1. TiRh [Cmmm]: r2SCAN volume 14.7 Å³ per atom; vs experiment: TiRh (P4/mmm): volume = 14.95 Å³/atom (diffraction)
2. Mg6Ga5Bi [Cmmm]: r2SCAN (remark: metallic, and in good metals electrons carry most of the heat) bulk over shear modulus 3.37, longitudinal sound speed 3.81 km/s, transverse sound speed 1.76 km/s, mean sound speed 1.98 km/s, Debye temperature 217 K, minimum lattice thermal conductivity 0.55 W/(m K)
3. C15H18INO [P-1]: r2SCAN+rVV10 formation energy -0.12 eV per atom
4. Cs2CeS3 [Cmcm]: r2SCAN+rVV10 energy above hull 65 meV/atom, cohesive energy 4.27 eV/atom, density 3.78 g/cm³